Computed values

HPbOI (C2/m, no. 12), two-dimensional structure, number of layers: 3 by HISS => valence band maximum below the vacuum level 6.5 eV
PdRb$_{2}$H$_{4}$ (I4/mmm, no. 139), (100)-oriented surface, d$_{slab}$ = 12.0 Å by r²SCAN+rVV10 => valence band maximum below the vacuum level 4.7 eV
Cs4KAu5 (P4/mmm), (110) surface, 8.8 Å film by DFT (r2SCAN) => valence band maximum below the vacuum level 3.5 eV
SbAlTe$_{3}$ (P$\bar{1}$, no. 2), (100)-oriented surface, d$_{slab}$ = 8.1 Å by N12-SX => valence band maximum below the vacuum level 5.5 eV
NaAsS$_{2}$ (C2/c, no. 15), (001)-oriented surface, d$_{slab}$ = 11.0 Å by rSCAN => valence band maximum below the vacuum level 5.4 eV
AlZnNO (Pca2$_{1}$, no. 29), (100)-oriented surface, d$_{slab}$ = 11.0 Å by r²SCAN+D3(BJ)-ATM => valence band maximum below the vacuum level 5.7 eV
Ga$_{4}$InAs$_{3}$Sb$_{2}$ (R3m, no. 160), (11$\bar{2}$0)-oriented surface, d$_{slab}$ = 6.3 Å by hybrid DFT (HSE06) => valence band maximum below the vacuum level 5.2 eV
germanium(II) telluride (P3m1, no. 156), two-dimensional structure, number of layers: 2 by r²SCAN+rVV10 (remark: doubtful) => valence band maximum below the vacuum level 5.1 eV
Zn$_{2}$BaSb$_{2}$ (Pnma, no. 62), (010)-oriented surface, d$_{slab}$ = 4.5 Å by hybrid DFT (HSE06) => valence band maximum below the vacuum level 4.3 eV
KHBr$_{2}$ (I4/mcm, no. 140), (100)-oriented surface, d$_{slab}$ = 3.6 Å by DFT (LDA) => valence band maximum below the vacuum level 6.9 eV
Sr3SeTe2 (Immm), (010) surface, 13.0 Å film by DFT-PBEsol => valence band maximum below the vacuum level 4.4 eV
Po$_{2}$Bi$_{2}$S (R$\bar{3}$m, no. 166), two-dimensional structure, number of layers: 2 by rev-vdW-DF2 => valence band maximum below the vacuum level 5.0 eV
silver aluminium oxide (I$\bar{4}$2d, no. 122), (110)-oriented surface, d$_{slab}$ = 5.2 Å by HISS => valence band maximum below the vacuum level 7.1 eV
In$_{4}$CdSb$_{4}$S (R3m, no. 160), (11$\bar{2}$0)-oriented surface, d$_{slab}$ = 6.8 Å by HSEsol => valence band maximum below the vacuum level 5.1 eV
Zr$_{3}$Hf$_{2}$S$_{7}$Se$_{3}$ (Cm, no. 8), two-dimensional structure, number of layers: 1 by rev-vdW-DF2 => valence band maximum below the vacuum level 6.2 eV
Na4AgCl5 (R-3m), (11-20) surface, 4.0 Å film by DFT-PBEsol => valence band maximum below the vacuum level 5.6 eV
Mg$_{5}$CaSe$_{6}$ (C2/m, no. 12), (010)-oriented surface, d$_{slab}$ = 11.7 Å by DFT-PBEsol => valence band maximum below the vacuum level 5.1 eV
YHOSe (P2$_{1}$/m, no. 11), (010)-oriented surface, d$_{slab}$ = 11.8 Å by DFT (r2SCAN) => valence band maximum below the vacuum level 5.1 eV
diindium trisulfide (Cmc2$_{1}$, no. 36), two-dimensional structure, number of layers: 1 by r²SCAN+D3(BJ) => valence band maximum below the vacuum level 7.1 eV
Zn$_{2}$BeSe$_{2}$Te (P3m1, no. 156), (11$\bar{2}$0)-oriented surface, d$_{slab}$ = 4.0 Å by hybrid DFT (HSE06) => valence band maximum below the vacuum level 6.4 eV
Rb2LiCrI6, (10-10) film, about 14 Å thick (on the ordered crystal's own axes) by hybrid DFT (HSE06) => valence band maximum below the vacuum level 5.8 eV
BiCa$_{2}$Na$_{3}$O$_{6}$ (Fddd, no. 70), (001)-oriented surface, d$_{slab}$ = 5.0 Å by OFR2 => valence band maximum below the vacuum level 3.7 eV
alpha-PbO2-type tin(IV) oxide, (110)-oriented surface, d$_{slab}$ = 7.3 Å by DFT (r2SCAN) => valence band maximum below the vacuum level 7.6 eV [lab value: SnO2 (rutile, P42/mnm): ionisation energy = 8.5 eV]
FeBi2F8 (C2/m), (110) surface, 11.5 Å film by DFT-PBEsol => valence band maximum below the vacuum level 3.7 eV